crystal; space group; system; theory; result; experiment
rock-salt CaO; Fm-3m; (110) surface, 3.4 Å film; PBE0@PBE; E_vac − E_CBM 1.01 eV; CaO (Fm-3m): electron affinity 0.8 eV (approximate)
WSSe; Pm; neutral Se vacancy (site 4 of 4), 24-atom cell; B3LYP; "computed largest energy gap near the Fermi level 1.518 eV; computed electronic gap between occupied and empty levels 1.518 eV"; WSSe (P3m1): optical gap 1.84 eV (film, 1 layer, photoluminescence band centre)
AgCl6Cs2In double perovskite; -; Ga_In center, on 1 of 4 sublattice sites; PBEsol; "unit-cell edge length a 10.33 Å; mean dopant-site bond length (CN = 6) 2.397 Å; volume change per atom -1.490 %"; -
In4Se3S; Pm; sheet, 1 layer; PBE+D3(BJ); hole effective mass (harmonic mean over directions) 3.566 m0; -
Al4CoNiPt2; Amm2; Cu_Pt center (site 2 of 2), 25% Cu-doped, at a (001) biaxial strain of +1.5% (ordered structure's axes); RPBE; "density of electronic states g(E) within roughly 0.4 eV on either side of the Fermi level 0.438 states/eV per atom; spin polarization around the Fermi energy -4.75 %; total spin magnetic moment of the cell 1.01 μB; largest atomic spin magnetic moment 0.476 μB"; -
(100)-oriented Si3Sn surface; Pmn21; 8.1 Å slab, dangling bonds saturated with H; BLYP; valence band maximum below the vacuum level 4.52 eV; -
1T-SnSe2; P-3m1; -; HSE06@PBE; computed smallest direct gap 1.462 eV; smallest direct gap 1.62 eV (CdI2 type (C6), direct transition, optical absorption)
AlB2Ga3P6; Cm; Ga_B[0] center, 36-atom host supercell; PBE; "mean outward relaxation of the nearest neighbours around the defect 0.275 Å; maximum displacement of a host atom from its unrelaxed position 0.295 Å"; -
BaHfO2; R3m; (11-20) surface, 5.5 Å film; PBEsol; E_vac − E_CBM 2.21 eV; -
Ru; -; (001)-cut slab, approx. thickness 9 Å, Ni instead of the outermost Ru; PBE; density of electronic states g(E) within roughly 0.2 eV on either side of the Fermi level 1.285 states/eV per atom; -
(111)-oriented vacancy-ordered double perovskite Cl6Cs2Te surface; -; 6.2 Å slab; PBE; E_vac − E_CBM 3.28 eV; -
CaMgF4; Cmmm; (010) surface, 14.3 Å film; PET-MAD-S 1.6 (machine-learned potential); surface energy per unit area 0.59 J/m^2; -